The (010) surface of HfZrNbN3 [Imm2] (6.8 Å film) was studied in DFT (PBE), where its electron work function equals 2.40 eV.
The (110) surface of ThSi2 [I41/amd] (5.8 Å film) was studied in r2SCAN meta-GGA, where its electron work function equals 3.66 eV.
Within DFT (PBEsol), the HfSi₂Ti (010) surface [P2₁/m] (3.7 Å slab) is found to have an electron work function of 4.21 eV.
Within r2SCAN meta-GGA, the Nb₂W₃ (010) surface [Fmmm] (4.5 Å slab) is found to have an electron work function of 4.60 eV.
Within DFT (PBE), a (110) surface slab of NiPt (parent-cubic {100} orientation, thickness of about 8 Å, with replacement of the outermost platinum by tin) is found to have an electron work function of 4.39 eV.
the Ge₄NbTi (110) surface [F222] (8.6 Å slab) was studied in r2SCAN meta-GGA, where its electron work function equals 4.10 eV.
The (100) surface of MgW [Cmmm] (6.7 Å film) was studied in DFT (PBE), where its electron work function equals 3.63 eV.
the ullmannite-type PdSbSe (001) surface (9.5 Å slab) was studied in r2SCAN+rVV10 (remark: doubtful), where its electron work function equals 4.86 eV.
Within DFT (PBEsol), the NNbTa (112̄0) surface [P3m1] (4.6 Å slab) is found to have an electron work function of 3.58 eV.
Within DFT (PBEsol), the Al₆NbTa (010) surface [C2/m] (7.7 Å slab) is found to have an electron work function of 4.40 eV.
Within DFT (PBE), Bi_Te in a sheet of SeTeZr (8.33% Bi-doped, at an in-plane biaxial strain of -2%) (remark: doubtful) is found to have an electron work function of 4.89 eV.
Within DFT (PBE), the (100) surface of PtNiSi2 [Pmn21] (7.0 Å film) is found to have an electron work function of 4.84 eV.
the MoN₂W (112̄0) surface [P3m1] (4.4 Å slab) was studied in DFT (PBE), where its electron work function equals 3.45 eV.
the bcc W (110) surface (13.4 Å slab) was studied in rev-vdW-DF2, where its electron work function equals 5.07 eV. In the lab, the (110) surface of W (Im-3m) shows a work function of 5.25 eV (bcc, (110) face, thermionic emission).
the ReSTe (001) surface [F4̄3m] (5.0 Å slab) was studied in r2SCAN meta-GGA, where its electron work function equals 4.85 eV.
Within DFT-LDA, the (11-20) surface of NiAs-type CrSb [P63/mmc] (8.0 Å film) is found to have an electron work function of 4.58 eV.
Within PW91, the trigonal Te (101̄1) surface [P3₂21] (8.4 Å slab) is found to have an electron work function of 4.70 eV. In experiments on Te (P3121), the work function is 5 eV (photoelectric).
the PdSe₂ (010) surface [Pa3̄] (9.4 Å slab) was studied in DFT (PBE), where its electron work function equals 4.85 eV. Measurements on PdSe2 (puckered pentagonal layered, Pbca) find a work function of 4.88 eV (film, 20 layers, Kelvin probe force microscopy).
A two-dimensional structure of BiGeSbSe₄ [R3m] (2 layers thick) was studied in DFT-LDA (remark: doubtful), where its electron work function equals 5.93 eV.
Within r2SCAN meta-GGA, a (010) surface slab of MoSi₄W (t_film ≈ 8 Å, surface ∥ parent {001}_tet) is found to have an electron work function of 4.55 eV.
Within WC, the Fe₂PdPt (110) surface [Pmmm] (8.7 Å slab) is found to have an electron work function of 4.83 eV.
Within r2SCAN meta-GGA, the hexagonal close-packed Ru (0001) surface (8.5 Å slab) is found to have an electron work function of 4.99 eV. In the lab, it shows a work function of 5.4 eV ((0001) face).
the B2 RuTi (110) surface (12.9 Å slab) was studied in vdW-DF-cx, where its electron work function equals 4.62 eV.
Within r2SCAN+rVV10, the CGe₃ (101̄0) surface [P6₃mc] (15.6 Å slab) is found to have an electron work function of 4.91 eV.
the FeZr₂ (101) surface [I4/mcm] (6.3 Å slab) was studied in r2SCAN meta-GGA, where its electron work function equals 3.81 eV.
Within PBE+D3(BJ), a two-dimensional structure of S₄SnV [P2/m] (2 layers thick) is found to have an electron work function of 5.96 eV.
A sheet of CrMnP2S6 [C2] (1 layer) was studied in DFT-LDA, where its electron work function equals 4.50 eV.
Within RPBE, a (111) surface slab of Co (thickness ≈ 8 Å) is found to have an electron work function of 4.85 eV.
Within DFT (PBEsol), the Co₂Fe₂Mn (001) surface [C2/m] (4.4 Å slab) is found to have an electron work function of 4.38 eV.
the AsBaPRh₂ (100) surface [I4mm] (7.9 Å slab) was studied in PW91, where its electron work function equals 3.52 eV.
the Al₂CoRu (110) surface [Fm3̄m] (6.2 Å slab) was studied in DFT (PBEsol), where its electron work function equals 4.84 eV.
the Pt₂Si₂Y (100) surface [P4/nmm] (4.2 Å slab) was studied in DFT (PBEsol), where its electron work function equals 4.40 eV.